Computed values

Se5 Ta2 (space group C2/m, monoclinic) by RPBE (remark: doubtful: it relaxed to a cell whose proportions differ from the given one's by over 8%) => volume 37.7 Å³ per atom
PbSe (space group Pm-3m) by LDA => volume 24.5 Å³ per atom [measured: PbSe (Fm-3m): volume 28.67 Å³/atom (298 K, diffraction)]
chalcopyrite AgGaS2 (space group I-42d, tetragonal), +2% biaxial strain in the (001) plane by PET-OMAD-S+D3(BJ) (machine-learned potential) => volume 20.4 Å³ per atom [measured: unstrained AgGaS2 (I-42d): volume 21.30 Å³/atom (diffraction)]
LiCl (space group Pm-3m) by SevenNet-l3i5 (machine-learned potential) => volume 17.5 Å³ per atom [measured: LiCl (Fm-3m): volume 17.00 Å³/atom (diffraction)]
orthorhombic NiGe by PBEsol => volume 13.2 Å³ per atom [measured: volume 13.40 Å³/atom (diffraction)]
Re2S3Te (space group P3m1) by PBE+D3(BJ) => volume 18.6 Å³ per atom
Ag1 Cd1 Hf2 (space group P4mm, tetragonal), +1.5% biaxial strain in the (001) plane by PET-OMAD-S (machine-learned potential) => volume 20.0 Å³ per atom
Br5 I1 Pb1 Rb2 Sn1 (space group Pmmm, orthorhombic) by PBEsol => volume 40.6 Å³ per atom
CuPt-ordered In2PAs (space group R3m), -1% biaxial strain in the (0001) plane by PBEsol => volume 26.3 Å³ per atom
SnSSe (space group R3m) by optB88-vdW => volume 24.5 Å³ per atom
N3 Nb2 Ti1 (space group C2/c, monoclinic) by PBE => volume 10.4 Å³ per atom
Al1 In1 N4 Sc2 (space group P2/m, monoclinic), -1% biaxial strain in the (001) plane by LDA => volume 10.5 Å³ per atom
cubic ZrN, +1.5% biaxial strain in the (001) plane by LDA => volume 11.8 Å³ per atom [measured: unstrained ZrN (Fm-3m): volume 11.99 Å³/atom (diffraction)]
4H-Ge, +1.5% biaxial strain in the (10-10) plane by PET-MAD-S 1.6 (machine-learned potential) => volume 23.5 Å³ per atom [measured: unstrained Ge (Fd-3m): volume 22.64 Å³/atom (298 K, diffraction)]
Al3 C3 La1 (space group P63/mmc, hexagonal), +1.2% biaxial strain in the (0001) plane by PBEsol => volume 13.6 Å³ per atom
B2 Cd1 Hf1 O6 (space group R-3, rhombohedral) by MACE-MPA-0 (machine-learned potential) => volume 11.2 Å³ per atom
Mo3TiS5Se3 (space group P3m1) by PBE+D3(BJ) => volume 18.3 Å³ per atom
As1 I1 W1 (space group P-6m2, hexagonal), at 1 GPa by LDA => volume 20.5 Å³ per atom
A15 V3Sn (space group Pm-3n), +0.5% biaxial strain in the (001) plane by PBE => volume 15.3 Å³ per atom [measured: unstrained V3Sn (Pm-3n): volume 15.39 Å³/atom (diffraction)]
Ti3W4 (space group Fmmm), -1.6% uniaxial strain along [001] by PET-MAD-S 1.6 (machine-learned potential) => volume 16.2 Å³ per atom
As1 Mg1 Na1 (space group P4/nmm, tetragonal), at 0.5 GPa by PBEsol => volume 22.4 Å³ per atom [measured: As1 Mg1 Na1 (P4/nmm) at ambient pressure: volume 23.18 Å³/atom (diffraction)]
ordered In0.5Ga0.5N (space group Pmc21, orthorhombic), -0.75% uniaxial strain along [010] by PBEsol => volume 13.3 Å³ per atom
zinc-blende HgS by LDA => volume 24.8 Å³ per atom [measured: volume 25.05 Å³/atom (diffraction)]
La1 Na1 O2 (space group R-3m, rhombohedral) by PBE => volume 16.7 Å³ per atom